Simulation summary

cubic Laves phase TaBe2; r2SCAN+SOC; mean atomic volume 11.5 Å³ per atom
intermetallic ZrCu (P-6m2); LDA; mean atomic volume 16.4 Å³ per atom
hcp Li (P63/mmc), biaxially strained by +3.6% in the (11-20) plane; PBE+D3; mean atomic volume 19.8 Å³ per atom [measured: unstrained Li (P63/mmc): volume 21.34 Å³/atom (78 K, diffraction)]
Si3C2Ge (P3m1), at 10 GPa; r²SCAN; mean atomic volume 12.2 Å³ per atom
NaYS2 (sodium yttrium sulfide) (R-3m); GGA-PBE; mean atomic volume 22.9 Å³ per atom [measured: volume 22.49 Å³/atom (302 K, diffraction)]
Al4TaC4 (aluminum tantalum carbide) (P-3m1); GGA-PBE; mean atomic volume 11.5 Å³ per atom
TlTaO4 (thallium tantalum oxide) (Cmc21), biaxially strained by -0.8% in the (001) plane; MACE-MPA-0 (machine-learned potential); mean atomic volume 14.4 Å³ per atom
cubic perovskite MnCsF3; PBE+U (remark: not the ground state); mean atomic volume 17.0 Å³ per atom
TaSi3CGe3 (Cm); GGA-PBEsol; mean atomic volume 18.6 Å³ per atom
ScAlBN3 (P3m1); GGA-PBEsol; mean atomic volume 10.1 Å³ per atom
Heusler InPd2Sc; GGA-PBE; mean atomic volume 17.9 Å³ per atom
Mg2SiO4 (P-3m1), under 7.5 GPa pressure; r²SCAN; mean atomic volume 9.8 Å³ per atom [measured: Mg2SiO4 (Pnma) at ambient pressure: volume 10.34 Å³/atom (diffraction)]